Relaxed structures from a DFT study of interstitial Ta in ZrSiO4 (I41/amd)

They can include metastable forms and reference structures, such as a clean host or a free molecule. Learned potentials proposed many of the starting structures, and made any amorphous part.

A periodic cell (O64Si16TaZr16, atomic moments summing to 0.8 μB), relaxed in r2SCAN with forces of up to 0.18 eV/Å left:
97
Lattice="6.6226 -6.6226 5.988 6.6226 6.6226 5.988 -6.6226 -6.6226 5.988" pbc="T T T"
Ta 1.651 0.216 1.502
O -1.274 -1.786 2.699
O 1.181 -1.598 2.686
Zr 3.304 1.6 3.666
Si -0.054 -1.67 3.751
O 3.312 -2.907 4.197
O 3.374 -0.461 4.164
O 0.057 -2.878 4.815
O -0.075 -0.42 4.789
Zr 0.062 -4.981 5.194
Si 3.317 -1.672 5.244
O -1.992 -4.785 5.511
O 4.499 -4.957 5.636
O 2.067 1.596 5.602
O 2.091 -4.991 5.663
O 4.521 1.631 5.662
O -4.439 -4.994 5.814
O 4.527 -1.666 6.323
O 2.086 -1.641 6.302
Si 3.304 -4.98 6.738
Si -3.049 -4.855 6.687
Zr -0.006 -1.668 6.734
Zr 6.62 -1.651 6.723
Si 3.277 1.627 6.692
Zr 6.521 4.906 6.696
O 0.003 -6.188 7.14
O 6.474 -3.724 7.142
O 6.629 0.403 7.145
O 6.671 2.832 7.128
O 0.001 -3.751 7.163
O 6.111 -6.185 7.337
O -2.807 -6.189 7.613
O 3.293 -6.19 7.819
O 3.293 -3.752 7.798
O -3.174 -3.725 7.815
O 3.287 0.421 7.788
O 3.249 2.846 7.774
Zr 3.295 -8.289 8.213
Si -0.011 -4.979 8.223
Zr 3.304 -1.669 8.229
Si 6.644 1.628 8.201
Zr -3.222 -8.339 8.27
Si 6.341 -4.853 8.27
O -1.229 -1.659 8.642
O 7.822 -1.682 8.641
O -1.151 -8.326 8.657
O 1.25 -8.275 8.66
O 5.383 -1.687 8.678
O 1.212 -1.637 8.659
O 7.724 -4.987 9.153
O 5.408 1.644 9.233
O -1.204 -4.958 9.325
O 1.202 -4.992 9.297
O 7.845 1.618 9.297
O 5.281 -4.787 9.444
Si 0.045 -8.313 9.741
Si -0.017 -1.666 9.72
Si 6.617 -1.678 9.732
Zr 9.946 1.638 9.735
Zr 3.342 1.655 9.665
Zr 3.23 -4.981 9.767
O 3.246 -9.521 10.143
O 3.234 -2.877 10.147
O 9.863 -2.907 10.134
O 9.912 -0.462 10.15
O 3.315 -7.072 10.16
O 3.372 -0.419 10.173
O 0.053 -9.529 10.811
O 0.009 -7.085 10.801
O -0.013 -2.902 10.766
O 6.674 -2.898 10.805
O -0.065 -0.456 10.803
O 6.605 -0.449 10.789
Si 3.303 -8.301 11.218
Zr -0.032 -4.983 11.214
Si 3.351 -1.669 11.212
Si 9.876 -1.694 11.206
Zr -0.017 -11.634 11.286
Zr 6.577 -4.966 11.28
O 2.072 -5.005 11.652
O 4.51 -4.978 11.714
O 2.098 -8.307 12.308
O 4.536 -8.308 12.273
O 4.573 -1.791 12.26
O 8.671 -1.655 12.289
O 11.073 -1.707 12.289
O 2.117 -1.593 12.28
Si 3.273 -4.995 12.747
Zr 6.625 -1.664 12.733
O 6.63 -6.2 13.161
O 6.669 -3.775 13.175
O 3.291 -6.222 13.803
O 3.247 -3.794 13.823
Zr 3.301 -8.277 14.229
Si 6.642 -4.994 14.255
O 5.4 -4.992 15.291
O 7.851 -5.023 15.347

A periodic cell (O64Si16TaZr16, charge +2, atomic moments summing to 0.8 μB), relaxed in r2SCAN with forces of up to 0.21 eV/Å left:
97
Lattice="6.6226 -6.6226 5.988 6.6226 6.6226 5.988 -6.6226 -6.6226 5.988" pbc="T T T"
Ta 1.648 0.096 1.503
O -1.264 -1.769 2.681
O 1.195 -1.62 2.672
Si -0.056 -1.675 3.75
Zr 3.407 1.68 3.764
O 3.324 -0.436 4.14
O 3.333 -2.895 4.199
O 0.045 -2.885 4.809
O -0.052 -0.419 4.783
Zr 0.036 -4.982 5.205
Si 3.307 -1.646 5.24
O -2.058 -4.82 5.524
O 4.483 -4.965 5.63
O 2.079 1.626 5.581
O 2.075 -4.986 5.666
O 4.52 1.661 5.654
O -4.547 -5.147 5.979
O 2.081 -1.642 6.301
O 4.527 -1.634 6.309
Si 3.287 -4.974 6.74
Si -3.073 -4.868 6.727
Zr -0.005 -1.669 6.738
Zr 6.616 -1.638 6.734
Si 3.271 1.642 6.697
Zr 6.462 4.849 6.664
O -0.023 -6.185 7.142
O 6.49 -3.729 7.12
O 6.63 0.411 7.143
O 6.663 2.825 7.127
O -0.015 -3.75 7.16
O 6.194 -6.178 7.253
O -2.894 -6.183 7.707
O 3.318 -6.186 7.818
O 3.31 -3.751 7.8
O -3.195 -3.733 7.841
O 3.28 0.432 7.781
O 3.254 2.857 7.776
Zr 3.288 -8.279 8.225
Si 0.008 -4.974 8.22
Si 6.366 -4.862 8.234
Zr 3.302 -1.67 8.223
Si 6.637 1.625 8.208
Zr -3.163 -8.4 8.295
O 7.826 -1.683 8.641
O -1.14 -8.318 8.662
O 1.254 -8.258 8.656
O 5.384 -1.687 8.67
O -1.231 -1.633 8.652
O 1.215 -1.639 8.658
O 7.834 -5.137 8.994
O 5.401 1.645 9.241
O -1.186 -4.963 9.332
O 1.22 -4.987 9.294
O 7.834 1.625 9.303
O 5.348 -4.819 9.436
Zr 3.351 1.65 9.637
Si 0.059 -8.287 9.74
Si 6.616 -1.682 9.729
Si -0.01 -1.645 9.719
Zr 9.906 1.633 9.732
Zr 3.259 -4.982 9.756
O 9.872 -2.891 10.148
O 9.904 -0.447 10.144
O 3.232 -9.54 10.159
O 3.326 -7.078 10.157
O 3.246 -2.883 10.152
O 3.348 -0.417 10.18
O 0.047 -9.514 10.8
O 0.015 -7.069 10.804
O -0.034 -2.894 10.761
O 6.688 -2.917 10.789
O 6.594 -0.456 10.793
O -0.026 -0.435 10.821
Zr -0.112 -11.565 11.197
Si 3.303 -8.306 11.22
Zr 0.012 -4.987 11.218
Si 3.35 -1.673 11.212
Si 9.861 -1.664 11.208
Zr 6.57 -4.972 11.308
O 2.085 -4.998 11.645
O 4.519 -4.978 11.707
O 2.093 -8.308 12.306
O 4.534 -8.311 12.279
O 4.562 -1.773 12.278
O 11.061 -1.694 12.285
O 2.103 -1.617 12.295
O 8.666 -1.635 12.292
Si 3.283 -5.001 12.74
Zr 6.632 -1.656 12.722
O 6.639 -6.19 13.167
O 6.667 -3.766 13.173
O 3.289 -6.215 13.804
O 3.256 -3.801 13.822
Zr 3.302 -8.263 14.215
Si 6.649 -4.98 14.252
O 5.4 -4.963 15.294
O 7.841 -4.995 15.368

A periodic cell (O64Si16TaZr16, charge +4, atomic moments summing to 0.8 μB), relaxed in r2SCAN with forces of up to 0.14 eV/Å left:
97
Lattice="6.6226 -6.6226 5.988 6.6226 6.6226 5.988 -6.6226 -6.6226 5.988" pbc="T T T"
Ta 1.802 0.062 1.895
O -1.287 -1.773 2.654
O 1.121 -1.634 2.664
Si -0.133 -1.681 3.776
Zr 3.497 1.795 3.837
O 3.12 -0.427 3.975
O 3.36 -2.882 4.18
O -0.008 -2.887 4.818
O -0.063 -0.405 4.766
Zr 0.037 -4.976 5.221
Si 3.245 -1.597 5.188
O -2.105 -4.828 5.522
O 2.117 1.649 5.587
O 2.097 -4.959 5.674
O 4.526 -5.015 5.66
O 4.559 1.672 5.677
O -4.622 -5.224 6.209
O 4.496 -1.514 6.223
O 2.05 -1.625 6.275
Si -3.108 -4.812 6.73
Zr 6.589 -1.629 6.728
Si 3.292 1.661 6.712
Zr 6.412 4.789 6.651
Si 3.31 -4.952 6.75
Zr -0.028 -1.659 6.753
O -0.023 -6.183 7.142
O 6.453 -3.739 7.103
O 6.659 0.421 7.143
O 6.693 2.838 7.136
O -0.016 -3.748 7.161
O 6.486 -6.243 7.302
O 3.351 -6.164 7.829
O -2.918 -6.117 7.76
O 3.34 -3.718 7.801
O 3.286 0.452 7.787
O 3.287 2.888 7.771
O -3.148 -3.697 7.868
Si 0.038 -4.97 8.218
Si 6.418 -4.836 8.236
Zr 3.28 -1.644 8.213
Si 6.668 1.621 8.221
Zr -3.041 -8.56 8.259
Zr 3.264 -8.248 8.252
O 1.25 -8.258 8.649
O 7.808 -1.696 8.641
O -1.124 -8.298 8.673
O 5.361 -1.676 8.653
O -1.24 -1.627 8.672
O 1.206 -1.634 8.657
O 7.877 -5.043 9.068
O 5.427 1.654 9.245
O -1.147 -4.972 9.348
O 1.25 -4.978 9.29
O 7.858 1.641 9.317
O 5.381 -4.859 9.413
Zr 3.384 1.674 9.611
Si 6.593 -1.676 9.721
Si -0.011 -1.637 9.725
Si 0.086 -8.293 9.753
Zr 3.286 -4.949 9.753
Zr 9.924 1.611 9.758
O 9.891 -0.424 10.148
O 3.219 -9.529 10.171
O 3.317 -7.064 10.159
O 3.19 -2.846 10.201
O 9.882 -2.846 10.176
O 3.317 -0.375 10.184
O 0.048 -9.518 10.804
O 0.038 -7.069 10.802
O -0.023 -2.89 10.787
O 6.669 -2.905 10.794
O 6.584 -0.45 10.791
O -0.023 -0.458 10.86
Zr -0.07 -11.575 11.199
Si 3.287 -8.289 11.228
Zr 0.066 -5.018 11.214
Si 3.304 -1.606 11.23
Si 9.856 -1.617 11.222
Zr 6.591 -4.962 11.325
O 2.105 -5.014 11.642
O 4.54 -4.974 11.695
O 2.075 -8.305 12.314
O 4.521 -8.285 12.286
O 4.537 -1.755 12.288
O 11.08 -1.658 12.281
O 8.678 -1.603 12.309
O 2.095 -1.454 12.397
Si 3.308 -5.048 12.719
Zr 6.651 -1.647 12.698
O 6.662 -6.174 13.17
O 6.674 -3.748 13.186
O 3.31 -6.226 13.809
O 3.249 -3.845 13.805
Zr 3.286 -8.245 14.211
Si 6.668 -4.97 14.264
O 5.412 -4.954 15.301
O 7.857 -4.987 15.394

A periodic cell (O64Si16TaZr16, charge -5), relaxed in r2SCAN with forces of up to 0.32 eV/Å left:
97
Lattice="6.6226 -6.6226 5.988 6.6226 6.6226 5.988 -6.6226 -6.6226 5.988" pbc="T T T"
Ta 1.644 0.07 1.496
O -1.191 -1.686 2.626
O 1.28 -1.834 2.736
Zr 3.082 1.527 3.481
Si 0.01 -1.639 3.714
O 3.368 -2.946 4.258
O 3.383 -0.499 4.261
O -0.037 -2.865 4.814
O 0.006 -0.441 4.82
Zr -0.073 -4.956 5.236
Si 3.334 -1.711 5.297
O -2.149 -4.993 5.588
O 4.5 -4.986 5.609
O 2.055 -4.969 5.694
O 2.087 1.532 5.676
O 4.6 1.601 5.767
O 2.087 -1.723 6.327
O 4.53 -1.669 6.383
Si -3.561 -4.917 6.563
Zr 6.498 4.918 6.587
Si 3.327 -4.98 6.711
Zr -0.016 -1.661 6.696
Si 3.315 1.595 6.71
Zr 6.622 -1.732 6.756
O 6.111 -6.325 7.076
O 6.623 2.814 7.124
O 0.013 -6.198 7.17
O -0.053 -3.768 7.153
O 6.67 0.376 7.186
O 6.492 -3.711 7.264
O -3.196 -3.714 7.7
O 3.284 -6.199 7.79
O 3.349 -3.768 7.807
O 3.297 0.394 7.809
O 3.254 2.844 7.769
O -2.819 -6.315 7.872
Zr 3.354 -8.272 8.191
Si -0.029 -4.98 8.249
Si 6.64 1.626 8.215
Zr 3.31 -1.663 8.263
Zr -3.203 -8.33 8.364
Si 6.858 -4.911 8.402
O -1.235 -1.674 8.576
O 1.21 -1.724 8.627
O -1.103 -8.358 8.68
O 1.299 -8.335 8.71
O 5.382 -1.625 8.692
O 7.814 -1.649 8.697
O -1.204 -4.988 9.349
O 1.244 -4.97 9.265
O 5.4 1.651 9.262
O 7.834 1.659 9.317
O 5.446 -4.988 9.373
O 7.722 -4.158 9.638
Zr 3.372 -4.959 9.727
Si -0.036 -1.714 9.659
Zr 9.964 1.613 9.741
Zr 3.289 1.732 9.695
Si 0.076 -8.349 9.78
Si 6.585 -1.648 9.77
O 3.563 -9.374 10.003
O 3.326 -2.865 10.148
O 9.961 -2.907 10.089
O 9.878 -0.471 10.147
O 3.289 -0.443 10.143
O 3.294 -7.012 10.153
O -0.066 -2.948 10.698
O -0.084 -0.5 10.692
O 0.041 -7.093 10.803
O 6.624 -0.387 10.795
O -0.043 -9.531 10.858
O 6.357 -2.75 10.946
Si 3.332 -8.272 11.18
Zr -0.044 -5.01 11.206
Si 9.842 -1.726 11.17
Si 3.287 -1.642 11.248
O 2.2 -10.777 11.317
Zr 6.627 -4.89 11.259
Zr 0.216 -11.72 11.483
O 2.084 -4.966 11.633
O 4.518 -4.971 11.688
O 2.023 -1.831 12.238
O 8.618 -1.711 12.239
O 2.102 -8.271 12.253
O 4.535 -8.25 12.257
O 4.49 -1.685 12.333
O 11.021 -1.741 12.269
Si 3.279 -4.998 12.734
Zr 6.566 -1.648 12.759
O 6.622 -6.228 13.144
O 6.666 -3.778 13.182
O 3.249 -6.247 13.765
O 3.294 -3.809 13.825
Zr 3.297 -8.353 14.191
Si 6.605 -5.027 14.242
O 5.319 -5.018 15.183
O 7.832 -5.087 15.278

A periodic cell (O64Si16TaZr16, charge -4, atomic moments summing to 0.7 μB), relaxed in r2SCAN with forces of up to 0.52 eV/Å left:
97
Lattice="6.6226 -6.6226 5.988 6.6226 6.6226 5.988 -6.6226 -6.6226 5.988" pbc="T T T"
O 0.391 0.276 1.009
O 1.197 -1.721 2.629
O -1.266 -1.858 2.807
Zr 3.276 1.664 3.738
Si 0.038 -1.756 3.765
O 3.089 -2.784 4.049
O 3.298 -0.403 4.146
O 0.081 -2.986 4.831
O 0.084 -0.555 4.854
Zr 0.089 -5.106 5.243
Si 3.274 -1.645 5.192
O 4.469 -4.316 5.348
O 2.209 -5.086 5.636
O -4.486 -4.956 5.629
O -2.045 -4.985 5.681
O 2.124 1.583 5.669
O 4.56 1.645 5.674
O 4.524 -1.662 6.224
O 2.098 -1.633 6.299
Zr 6.738 4.885 6.643
Si -3.297 -4.973 6.72
Si 3.59 -4.936 6.653
Zr 0.014 -1.715 6.716
Zr 6.612 -1.68 6.741
Si 3.336 1.613 6.737
O 6.758 -3.711 7.143
O 6.668 0.402 7.139
O 0.012 -6.236 7.165
O 0.057 -3.811 7.156
O 6.664 2.81 7.161
O 3.195 -3.689 7.714
Ta 5.074 -6.494 7.813
O -3.296 -6.204 7.781
O -3.302 -3.763 7.816
O 3.332 0.394 7.795
O 3.294 2.815 7.816
O 2.945 -6.246 7.923
Zr -3.333 -8.281 8.199
Si 0.03 -5.013 8.244
Zr 3.328 -1.69 8.194
Si 6.63 1.595 8.23
Zr 3.199 -8.348 8.344
Si 6.386 -4.658 8.459
O -1.238 -1.744 8.628
O 1.209 -1.674 8.62
O 5.403 -1.471 8.578
O -1.301 -8.334 8.715
O 1.122 -8.332 8.674
O 7.811 -1.786 8.706
O -1.228 -5.008 9.278
O 7.848 -4.872 9.324
O 5.413 1.62 9.296
O 7.85 1.569 9.3
O 1.204 -4.993 9.352
Zr 3.444 -4.96 9.574
O 5.704 -3.593 9.566
Si -0.011 -1.716 9.678
Zr 3.3 1.621 9.743
Zr 9.96 1.711 9.705
Si -0.066 -8.34 9.76
Si 6.535 -1.945 9.761
O 3.262 -2.851 10.093
O 3.229 -9.556 10.224
O 3.261 -7.104 10.23
O 9.981 -2.867 10.215
O 3.337 -0.434 10.174
O 9.985 -0.436 10.157
O 0.013 -2.939 10.744
O -0.022 -0.504 10.731
O 0.051 -9.537 10.818
O -0.027 -7.095 10.797
O 6.525 -0.569 10.778
O 7.111 -2.828 11.087
Zr 0.051 -5.017 11.211
Zr 6.647 -4.954 11.192
Si 3.375 -1.686 11.191
Si 3.292 -8.318 11.271
Si 9.972 -1.622 11.27
Zr -0.091 -11.668 11.369
O 4.56 -4.991 11.609
O 2.082 -4.974 11.686
O 4.538 -8.36 12.298
O 2.184 -1.727 12.277
O 4.595 -1.746 12.256
O 11.224 -1.641 12.326
O 2.095 -8.282 12.363
O 8.802 -1.592 12.381
Si 3.339 -5.005 12.682
Zr 6.684 -1.71 12.745
O 6.637 -6.251 13.131
O 6.582 -3.801 13.225
O 3.342 -6.232 13.751
O 3.354 -3.784 13.768
Si 6.634 -5.061 14.237
Zr 3.27 -8.292 14.256
O 5.4 -5.124 15.269
O 7.866 -5.053 15.281

A periodic cell (O64Si16TaZr16, charge +5), relaxed in r2SCAN with forces of up to 0.24 eV/Å left:
97
Lattice="6.6226 -6.6226 5.988 6.6226 6.6226 5.988 -6.6226 -6.6226 5.988" pbc="T T T"
O 1.214 -1.682 2.608
O -1.239 -1.676 2.687
Si 0.015 -1.681 3.725
Zr 3.194 1.545 3.781
O 3.29 -2.874 4.137
O 3.256 -0.463 4.173
O -0.011 -2.868 4.845
O 0.059 -0.42 4.759
Zr -0.025 -5.012 5.113
Si 3.26 -1.694 5.235
O -2.098 -5.013 5.624
O 4.481 -5.007 5.614
O 4.531 1.593 5.646
O 2.098 1.69 5.635
O 2.02 -4.914 5.651
O -4.532 -4.84 5.714
O 2.051 -1.693 6.319
O 4.489 -1.673 6.281
Zr -0.032 -1.499 6.612
Si 3.266 -4.986 6.691
Si -3.277 -4.913 6.745
Zr 6.553 -1.692 6.69
Si 3.316 1.632 6.734
Zr 6.494 5.002 6.837
O 0.016 -6.182 7.05
O 6.527 -3.737 7.143
O 6.569 2.861 7.117
O 6.646 -6.184 7.196
O 6.672 0.409 7.157
O -0.195 -3.638 7.504
O -3.38 -6.15 7.818
O 3.256 -6.211 7.752
O 3.29 -3.773 7.771
O 3.262 0.412 7.813
O 3.324 2.865 7.79
O -3.061 -3.679 7.855
Zr 3.322 -1.711 8.133
Zr 3.269 -8.286 8.192
Si 0.075 -5.138 8.219
Si 6.606 -4.944 8.224
Si 6.592 1.658 8.205
Zr -3.272 -8.255 8.293
O 1.194 -8.265 8.594
O -1.231 -8.225 8.638
O 7.785 -1.768 8.622
O 5.347 -1.575 8.624
O 1.127 -1.783 8.758
Ta -1.078 -2.918 9.182
O -1.2 -5.002 9.316
O 1.228 -5.044 9.31
O 5.408 -5.002 9.303
O 7.842 -4.84 9.283
O 5.366 1.611 9.269
O 7.807 1.696 9.276
Si -0.002 -8.287 9.693
Zr 3.351 -5.01 9.673
Si 6.565 -1.67 9.69
Zr 3.263 1.722 9.713
Zr 9.914 1.679 9.71
O 3.26 -9.492 10.091
O 3.259 -7.056 10.077
O 3.506 -2.899 10.072
O 10.373 -2.854 10.13
O 2.849 -0.548 10.144
O 9.795 -0.444 10.076
Si 1.18 -1.322 10.313
O -0.019 -2.826 10.742
O 6.618 -0.449 10.746
O -0.028 -9.492 10.768
O -0.021 -7.078 10.784
O 6.515 -2.866 10.784
O 0.058 -0.355 10.872
Si 3.274 -8.265 11.14
Zr -0.038 -11.538 11.242
Zr 6.596 -4.924 11.211
Si 3.414 -1.759 11.183
Si 9.957 -1.595 11.187
Zr 0.057 -5.094 11.315
O 4.535 -4.977 11.634
O 2.101 -4.871 11.591
O 1.894 -1.844 11.849
O 2.036 -8.249 12.213
O 4.493 -8.226 12.19
O 8.709 -1.781 12.189
O 4.473 -1.532 12.318
O 11.14 -1.547 12.292
Si 3.305 -4.861 12.673
Zr 6.643 -1.69 12.671
O 6.674 -6.145 13.103
O 6.593 -3.729 13.137
O 3.202 -6.073 13.745
O 3.301 -3.633 13.723
Zr 3.097 -8.075 14.025
Si 6.6 -4.95 14.218
O 5.204 -7.92 14.449
O 5.358 -4.961 15.254
O 7.813 -4.965 15.303

A periodic cell (O64Si16TaZr16, charge +2, atomic moments summing to 0.8 μB), relaxed in r2SCAN with forces of up to 0.20 eV/Å left:
97
Lattice="6.6226 -6.6226 5.988 6.6226 6.6226 5.988 -6.6226 -6.6226 5.988" pbc="T T T"
O -1.264 -1.643 2.593
O 1.178 -1.663 2.659
Si -0.069 -1.658 3.699
Zr 3.269 1.605 3.741
O 3.315 -2.861 4.137
O 3.292 -0.441 4.156
O -0.078 -2.876 4.776
O -0.063 -0.451 4.79
Zr -0.052 -4.991 5.233
Si 3.3 -1.658 5.217
O -2.084 -5.012 5.663
O 4.467 -4.994 5.697
O -4.473 -4.95 5.671
O 2.009 -4.882 5.681
O 2.035 1.656 5.684
O 4.477 1.663 5.651
O 2.064 -1.67 6.251
O 4.492 -1.657 6.316
Zr 0.016 -1.673 6.628
Zr 6.563 -1.642 6.746
Si 3.27 1.653 6.74
Zr 6.674 4.93 6.746
Si -3.275 -4.983 6.75
Si 3.203 -4.961 6.762
O 6.582 -6.195 7.125
O -0.024 -6.186 7.168
O -0.118 -3.723 7.168
O 6.632 -3.738 7.197
O 6.56 0.43 7.155
O 6.539 2.872 7.155
O -3.325 -6.202 7.812
O 3.224 -6.228 7.776
O -3.292 -3.755 7.809
O 3.298 -3.756 7.82
O 3.254 0.425 7.803
O 3.337 2.885 7.803
Zr -3.338 -8.288 8.229
Si -0.046 -4.957 8.23
Si 6.581 -4.992 8.235
Zr 3.308 -1.665 8.21
Si 6.532 1.649 8.217
Zr 3.231 -8.301 8.305
O 1.191 -1.815 8.509
O 7.764 -1.661 8.636
O -1.262 -8.259 8.661
O 1.177 -8.279 8.72
O 5.35 -1.662 8.664
O -1.317 -1.452 9.061
O -1.255 -4.953 9.317
O 1.186 -4.956 9.291
O 5.355 -4.991 9.295
O 7.803 -5.023 9.301
O 5.335 1.621 9.3
O 7.735 1.665 9.293
Si -0.059 -8.249 9.749
Zr 3.269 -4.981 9.74
Si 0.188 -1.756 9.721
Si 6.561 -1.67 9.741
Zr 3.299 1.635 9.728
Zr 9.766 1.727 9.669
O 9.736 -2.932 10.112
O 3.251 -0.461 10.142
O 3.33 -9.503 10.182
O 3.3 -7.08 10.177
O 3.255 -2.895 10.158
O 9.499 -0.48 10.273
Ta 11.554 -0.122 10.632
O 0.406 -0.452 10.701
O -0.088 -9.447 10.832
O -0.056 -7.039 10.817
O 0.079 -2.902 10.83
O 6.582 -2.898 10.797
O 6.587 -0.46 10.819
Zr -0.044 -4.993 11.226
Zr 6.577 -4.972 11.223
Si 9.622 -1.813 11.239
Si 3.28 -1.674 11.22
Zr 0.139 -11.459 11.281
Si 3.311 -8.29 11.262
O 2.049 -5.012 11.658
O 4.491 -5.012 11.653
O 11.06 -1.594 12.059
O 2.061 -8.306 12.306
O 2.093 -1.697 12.336
O 4.494 -1.66 12.291
O 4.502 -8.276 12.385
O 8.592 -1.84 12.431
Si 3.273 -5.006 12.722
Zr 6.526 -1.663 12.763
O 6.618 -6.232 13.182
O 6.501 -3.769 13.164
O 3.261 -6.214 13.826
O 3.27 -3.763 13.771
Zr 3.171 -8.328 14.204
Si 6.622 -4.983 14.223
O 5.407 -5.056 15.342
O 7.852 -4.861 15.271

A periodic cell (O64Si16TaZr16, charge +2, atomic moments summing to 0.8 μB), relaxed in r2SCAN with forces of up to 0.54 eV/Å left:
97
Lattice="6.6226 -6.6226 5.988 6.6226 6.6226 5.988 -6.6226 -6.6226 5.988" pbc="T T T"
O 1.15 -1.539 2.588
O -1.285 -1.797 2.713
Si -0.038 -1.642 3.742
Zr 3.375 1.671 3.749
O 3.293 -0.437 4.118
O 3.283 -2.874 4.175
O 0.092 -2.863 4.796
O -0.034 -0.4 4.788
Zr 0.047 -4.972 5.202
Si 3.297 -1.637 5.233
O -2.01 -4.818 5.548
O 4.469 -4.938 5.623
O 2.058 1.634 5.574
O 2.072 -4.983 5.679
O 4.504 1.649 5.657
O -4.47 -4.937 5.818
O 2.085 -1.631 6.312
O 4.527 -1.633 6.292
Si 3.291 -4.971 6.745
Si -3.075 -4.813 6.713
Zr 6.626 -1.658 6.727
Si 3.255 1.643 6.699
Zr 6.415 4.755 6.733
Zr 0.011 -1.659 6.757
Ta -5.06 -6.551 7.092
O -0.019 -6.175 7.142
O 6.483 -3.743 7.135
O 6.658 2.761 7.144
O -0.017 -3.732 7.18
O 6.629 0.371 7.154
O 6.14 -6.199 7.254
O -3.034 -6.18 7.655
O 3.316 -6.182 7.828
O 3.321 -3.754 7.81
O 3.265 0.435 7.789
O 3.237 2.861 7.778
O -3.137 -3.711 7.858
Zr 3.269 -8.283 8.244
Si 0.003 -4.968 8.227
Si 6.413 -4.905 8.238
Zr 3.319 -1.662 8.212
Si 6.627 1.57 8.23
Zr -3.224 -8.374 8.268
O 7.842 -1.702 8.649
O -1.191 -8.291 8.671
O 1.225 -8.256 8.662
O 1.242 -1.657 8.687
O 5.4 -1.682 8.667
O -1.203 -1.548 8.726
O 7.942 -5.215 8.795
O -1.212 -5.009 9.316
O 1.214 -4.973 9.305
O 5.392 1.617 9.258
O 7.835 1.6 9.309
O 5.415 -4.844 9.459
Si 0.023 -8.276 9.738
Si 6.63 -1.688 9.733
Zr 9.909 1.638 9.742
Zr 3.329 1.662 9.666
Zr 3.271 -4.983 9.753
Si 0.039 -1.634 9.773
O 3.322 -2.896 10.125
O 3.251 -9.52 10.16
O 3.324 -7.068 10.169
O 9.869 -2.895 10.157
O 3.341 -0.423 10.203
O 9.889 -0.446 10.163
O 0.02 -9.497 10.799
O 0.013 -7.064 10.805
O -0.074 -2.906 10.782
O 6.693 -2.923 10.796
O 6.605 -0.461 10.798
O 0.172 -0.457 10.949
Zr -0.101 -11.537 11.221
Si 3.316 -8.295 11.234
Zr -0.006 -5.007 11.219
Si 3.391 -1.705 11.198
Si 9.847 -1.67 11.219
Zr 6.542 -4.969 11.359
O 2.073 -4.978 11.648
O 4.501 -4.977 11.713
O 2.106 -8.314 12.319
O 4.552 -8.297 12.296
O 2.145 -1.761 12.281
O 4.578 -1.757 12.288
O 11.043 -1.689 12.3
O 8.656 -1.642 12.304
Si 3.265 -4.989 12.748
Zr 6.629 -1.648 12.736
O 6.644 -6.191 13.177
O 6.628 -3.759 13.2
O 3.269 -6.206 13.809
O 3.276 -3.788 13.835
Zr 3.326 -8.244 14.24
Si 6.632 -4.986 14.267
O 5.389 -5.016 15.31
O 7.832 -4.992 15.362

A periodic cell (O64Si16TaZr16, charge -1), relaxed in r2SCAN with forces of up to 0.20 eV/Å left:
97
Lattice="6.6226 -6.6226 5.988 6.6226 6.6226 5.988 -6.6226 -6.6226 5.988" pbc="T T T"
O -1.239 -1.671 2.71
O 1.201 -1.629 2.666
Zr 3.247 1.734 3.581
Si -0.003 -1.647 3.757
O 3.234 -0.405 4.142
O 3.303 -2.851 4.184
O 0.001 -2.87 4.82
O 0.032 -0.429 4.833
Zr 0.073 -4.959 5.213
Si 3.265 -1.605 5.226
O -1.961 -5.131 5.541
O 2.08 1.716 5.618
O -4.364 -4.963 5.73
O 4.512 -4.973 5.652
O 2.102 -4.948 5.68
O 4.559 1.668 5.717
O 2.06 -1.652 6.313
O 4.466 -1.589 6.312
Si -3.049 -5.093 6.707
Zr 6.543 -1.601 6.729
Si 3.289 1.676 6.701
Zr 6.621 4.949 6.734
Si 3.317 -4.959 6.75
Zr 0.009 -1.645 6.761
O 6.387 -6.265 7.199
O 0.017 -6.19 7.182
O 0.017 -3.744 7.161
O 6.694 0.461 7.155
O 6.651 2.898 7.162
O 6.101 -3.735 7.358
Ta 8.285 -3.593 7.506
O -2.782 -3.735 7.619
O -3.06 -6.277 7.784
O 3.29 -6.189 7.808
O 3.294 -3.744 7.828
O 3.247 0.457 7.79
O 3.29 2.882 7.804
Zr 3.31 -8.277 8.236
Si -0.01 -4.958 8.24
Zr 3.3 -1.644 8.229
Si 6.659 1.673 8.219
Zr -3.309 -8.295 8.259
Si 6.353 -5.087 8.283
O -1.214 -8.293 8.659
O 1.223 -8.303 8.682
O 1.252 -1.653 8.677
O 7.817 -1.733 8.711
O -1.152 -1.59 8.675
O 5.361 -1.53 8.704
O 5.421 1.66 9.248
O -1.201 -4.97 9.34
O 1.206 -4.95 9.31
O 7.66 -4.956 9.271
O 7.859 1.686 9.314
O 5.263 -5.131 9.445
Si -0.007 -8.276 9.741
Zr 3.344 1.654 9.691
Zr 3.232 -4.959 9.779
Si 0.046 -1.608 9.761
Si 6.577 -1.647 9.762
Zr 9.973 1.667 9.758
O 3.386 -9.51 10.174
O 3.25 -7.059 10.155
O 3.309 -2.871 10.168
O 10.013 -2.849 10.154
O 3.278 -0.43 10.158
O 9.935 -0.412 10.196
O -0.068 -9.476 10.829
O -0.002 -7.039 10.787
O 6.544 -2.886 10.806
O 0.011 -2.849 10.808
O 0.075 -0.405 10.844
O 6.681 -0.437 10.822
Si 3.354 -8.269 11.217
Zr -0.045 -4.954 11.222
Si 9.944 -1.651 11.239
Si 3.314 -1.649 11.233
Zr 6.592 -4.968 11.287
Zr 0.051 -11.52 11.385
O 4.512 -4.963 11.728
O 2.072 -4.937 11.665
O 2.114 -8.355 12.268
O 4.572 -8.148 12.273
O 4.55 -1.677 12.281
O 8.711 -1.681 12.296
O 11.149 -1.663 12.323
O 2.11 -1.632 12.324
Zr 6.623 -1.654 12.743
Si 3.274 -4.95 12.758
O 6.685 -6.167 13.19
O 6.643 -3.741 13.176
O 3.242 -6.158 13.826
O 3.287 -3.728 13.818
Zr 3.389 -8.227 14.252
Si 6.646 -4.948 14.276
O 5.383 -4.954 15.274
O 7.854 -4.909 15.361
